RhCuGa2 in I-4m2 by SCAN+rVV10 => volume 13 Å³/atom
Ba2YO3F in P4/nmm by r2SCAN+D3(BJ) => volume 18 Å³/atom
Al4PAs2Sb in P-42m by vdW-DF3-opt2 => volume 24 Å³/atom
ZnTe in F-43m by PET-MAD-S 1.6+D3(BJ) (machine-learned potential) => volume 28 Å³/atom; vs measured: volume 28.22 Å³/atom (diffraction)
zinc-blende gallium bismide by TM => volume 31 Å³/atom
BaAgN2 in P4/mmm by OFR2 => volume 17 Å³/atom
GaBNP in P3m1, 2 GPa by PBEsol => volume 12 Å³/atom
BaAg2Sn3 in P6/mmm by HSE06 => volume 27 Å³/atom